{"formula": "Al2 S2 Se3", "sg": "Cm", "case": "uniaxial ε_[010] = +2%, ε⊥ = 0", "xc": "optB88-vdW", "hole conductivity effective mass (directional harmonic mean) [m_0]": 2.802}
{"formula": "Cl6 Hf1 Ru1", "sg": "P-31m", "xc": "rev-vdW-DF2", "C33 [GPa]": 79.24, "C44 [GPa]": 4.73, "ν_VRH": 0.261}
{"formula": "monoclinic HfO2", "sg": "P21/c", "xc": "GGA-PBEsol", "electron band mass [m_0]": 1.26}
{"formula": "Ge1 Si5", "sg": "P2/c", "case": "+1% (001) biaxial strain", "xc": "GGA-PBEsol", "energy relative to the unstrained structure [meV per atom]": 2.035, "mean in-plane stress (negative in compression) [GPa]": 1.576}
{"formula": "S5 Ta1 W1", "sg": "C2/c", "case": "under 3 GPa", "xc": "GGA-PBEsol", "electronic density of states near the Fermi level (within about 0.4 eV) [states/eV per atom]": 0.521}
{"formula": "C5 Ti3 W2", "sg": "R-3m", "xc": "r2SCAN-L", "calculated energy gap [eV]": 0.0}
{"formula": "SnSe (tin selenide)", "sg": "P2_1/m", "case": "under uniaxial strain of -1% in the [100] direction", "xc": "SOGGA", "remark": "doubtful", "hole conductivity effective mass (directional harmonic mean) [m_0]": 0.147, "measured": "unstrained SnSe (orthorhombic Pnma (layered, black-phosphorus-like)): hole mass = 0.2 m_e (Shubnikov-de Haas oscillations)"}
{"formula": "Ag2 Se4 Sn1 Sr1", "sg": "I-42m", "xc": "SCAN", "remark": "doubtful: it includes the strain energy of another functional's geometry", "formation energy per atom [eV/atom]": -0.7}
{"formula": "Co3 Hf2 Ni4", "sg": "C2/m", "case": "-1.6% (010) biaxial strain", "xc": "r2SCAN meta-GGA", "total magnetic moment per atom [Bohr magnetons per atom]": 0.5}
{"formula": "S1 Se5 Sn1 Zr2", "sg": "Cm", "xc": "rev-vdW-DF2", "mean atomic volume [Å³/atom]": 25}
{"formula": "Ba3 Cu4 Sb4", "sg": "C2/m", "xc": "MACE-MPA-0 (machine-learned potential)", "mean atomic volume [Å³/atom]": 27}
{"formula": "C4 Ta3 Ti3", "sg": "P3m1", "xc": "HSE06 hybrid DFT", "mean atomic volume [Å³/atom]": 13}
{"formula": "Al3 Ti2 W1", "sg": "Amm2", "case": "under uniaxial strain of +2.4% in the [001] direction", "xc": "r2SCAN meta-GGA", "a [Å]": 4.056, "lattice constant b [Å]": 3.664, "c [Å]": 12.71, "ρ_calc [g/cm3]": 6.338, "average nearest-neighbor distance ⟨dNN⟩ [Å]": 2.733, "minimum first-shell coordination distance d_min of W [Å]": 2.733}
{"formula": "cubic lead scandium niobate", "xc": "GGA-PBEsol", "mean atomic volume [Å³/atom]": 13}
{"formula": "Bi1 Ca2 Hf1 O6", "sg": "R3", "case": "under uniaxial strain of +3% in the [1-100] direction", "xc": "GGA-PBEsol", "electronic density of states near the Fermi level (within about 0.2 eV) [states/eV per atom]": 0.381, "energy relative to the unstrained structure [meV per atom]": 6.223, "tension-positive uniaxial stress [GPa]": 4.943}
{"formula": "Hf3 Pt1", "sg": "Pm-3n", "case": "at the lattice parameters of Ti3Pt", "xc": "r2SCAN meta-GGA", "average nearest-neighbor distance ⟨dNN⟩ [Å]": 2.588, "mean distance d_avg of the 14 nearest atoms from the Hf site [Å]": 2.921}